Computed values

We ran GGA-PBEsol on TiSi2O6 (space group C2) (+0.5% biaxial strain in the (100) plane) and found that its static dielectric constant is 5.5.
We ran PBE+D4 on a sheet of bismuth sulfide and found that its hole mass (harmonic mean over directions) is 1.424 m_e.
We ran r2SCAN+D4 on copper indium sulfide (space group P63/mmc, No. 194) and found that its volume is 22.5 Å³ per atom. When CuInS2 (I-42d) is measured, the volume is 21.04 Å³/atom (diffraction).
We ran HSE06@PBE on GeZrO4 (space group P21/m, No. 11) (uniaxial strain ∥ [010]: -2%) and found that its calculated smallest direct gap is 5.685 eV.
When calcium iron hydride (space group Fm-3m, No. 225) is calculated with HSE, the calculated smallest direct gap is 3.964 eV.
When paraelectric lithium niobate (space group R-3c, No. 167) is calculated with HSE06@PBE, the calculated band gap is 4.45 eV. Experiment gives LiNbO3 (R3c) an optical gap of 3.81 eV (optical absorption).
We ran LDA+U on a sheet of NiClI (both in-plane lattice constants changed by +1.2%) (remark: doubtful) and found that its net magnetic moment is 0.67 μB per atom.
We ran PET-OMat-S (machine-learned potential) on ZnMn3Te4 (space group P-3m1) and found that its formation energy is -0.13 eV per atom.
We ran PET-MAD-S 1.6 (machine-learned potential) on Pt2Pd2GeSi3 (space group Pm, No. 6) and found that its shear modulus (Hill average) is 66.48 GPa and its Young's modulus (Hill average) is 174.4 GPa.
When Rb2TlBiCl6 (space group Fm-3m) is calculated with GGA-PBE, the volume is 38.5 Å³ per atom.
When TiSnS4 (space group Cm, No. 8) ((100) biaxial strain, ε = -1%) is calculated with r2SCAN+D3(BJ), the lattice constant a is 24.27 Å, the lattice constant b is 3.496 Å, the lattice constant c is 6.166 Å, the density is 3.869 g/cm³, the mean distance to the nearest neighbour is 2.458 Å and the shortest distance from S to its first shell of neighbours is 2.422 Å.
When ordered Mg0.25Zn0.75O (space group Pmm2, No. 25) ((001) biaxial strain, ε = +1.5%) is calculated with HSE06@PBE, the calculated smallest direct gap is 2.898 eV. Experimentally, Mg0.25Zn0.75O (alloy, wurtzite, P63mc) has a band gap of 3.8 eV (film, 300 K, optical absorption).
We ran PET-OMAD-S+D3(BJ) (machine-learned potential) on In2Al5PAs6 (space group Cm, No. 8) and found that its formation energy is -0.30 eV per atom.
When ordered VGe0.25Sn0.75 (space group P2/m, No. 10) is calculated with GGA-PBEsol (remark: doubtful), the net magnetic moment is 0.02 μB per atom.
We ran GGA-PBE on Ca3Hf3Al2C2 (space group P-4m2, No. 115) and found that its lattice constant a is 4.657 Å, its lattice constant c is 9.477 Å, its density is 5.927 g/cm³, its mean distance to the nearest neighbour is 2.494 Å, its shortest distance from C to its first shell of neighbours is 2.177 Å and its longest distance from C to its first shell of neighbours is 2.561 Å.
When In2CO (space group P-6m2) is calculated with LDA, the volume is 14.9 Å³ per atom.
When Mg2SSe (space group P3m1) is calculated with GGA-PBEsol, the density is 2.731 g/cm³, the mean distance to the nearest neighbour is 2.477 Å, the lattice constant a is 4.119 Å, the lattice constant c is 6.605 Å and the mean distance from the Mg site to its 4 nearest neighbours is 2.509 Å.
We ran r²SCAN on calcium magnesium metasilicate diopside and found that its volume is 11.0 Å³ per atom. Experiment gives CaMgSi2O6 (C2/c) a volume of 10.98 Å³/atom (diffraction).
We ran LDA on Si2GeSn (space group Pmma) (+0.8% uniaxial strain along [100]) and found that its volume is 23.4 Å³ per atom.
We ran PET-OMat-S (machine-learned potential) on Ba2ZrMnO6 (space group P4/mmm, No. 123) and found that its volume is 14.1 Å³ per atom.
When Ti2TaAl3 (space group Pmmm) (+2% biaxial strain in the (100) plane) is calculated with GGA-PBEsol, the density of states within about 0.2 eV of the Fermi level is 0.683 states/eV per atom, the energy relative to the unstrained cell is 10.51 meV/atom and the mean in-plane stress, positive in tension is 5.332 GPa.
When Fe3CoMnNi (space group P4mm, No. 99) is calculated with GGA-PBEsol (remark: doubtful), the density of states within about 0.2 eV of the Fermi level is 1.140 states/eV per atom, the spin polarisation near the Fermi level is -4.71 % and the largest spin moment on one atom is 2.332 μB.
When olivine-type NaGdGeO4 is calculated with PBE+U, the largest spin moment on one atom is 6.840 μB.
When Ni3Cu3Al2 (space group R-3m, No. 166) is calculated with LDA, the density of states within about 0.2 eV of the Fermi level is 0.514 states/eV per atom.
We ran LDA (VWN) on Co3Ni2Si10 (space group I4/mmm, No. 139) and found that its density of states within about 0.4 eV of the Fermi level is 0.219 states/eV per atom.
We ran B3LYP on BaCaTi2O6 (space group Fm-3m, No. 225) and found that its calculated band gap is 3.64 eV.
When rutile SnO2 (space group P42/mnm) is calculated with GGA-PBEsol, the volume is 12.2 Å³ per atom. As measured, it has a volume of 11.92 Å³/atom (diffraction).
We ran GGA-PBEsol on Cs2TlFeF6 (space group Fm-3m, No. 225) and found that its net magnetic moment is 0.50 μB per atom.
When PtHg (space group P4/mmm) is calculated with GGA-PBE, the density of states within about 0.2 eV of the Fermi level is 0.281 states/eV per atom.
When TaNbW2S4Se4 (space group P-6m2, No. 187) ((0001) biaxial strain, ε = -1.6%) is calculated with WC (remark: doubtful: it includes the strain energy of another functional's geometry), the energy relative to the unstrained cell is 10.26 meV/atom.
We ran PET-MAD-S 1.6 (machine-learned potential) on ZrNbTi2Si4 (space group Pmm2, No. 25) (remark: without LO-TO splitting) and found that its highest zone-center phonon frequency is 392 cm⁻¹.
When NbRu2Al (space group P4/mmm, No. 123) ([100] axis strained by +2.4%, remaining dimensions unchanged) is calculated with GGA-PBE, the density of states within about 0.2 eV of the Fermi level is 0.322 states/eV per atom, the energy relative to the unstrained cell is 8.837 meV/atom and the uniaxial stress, positive in tension is 8.218 GPa.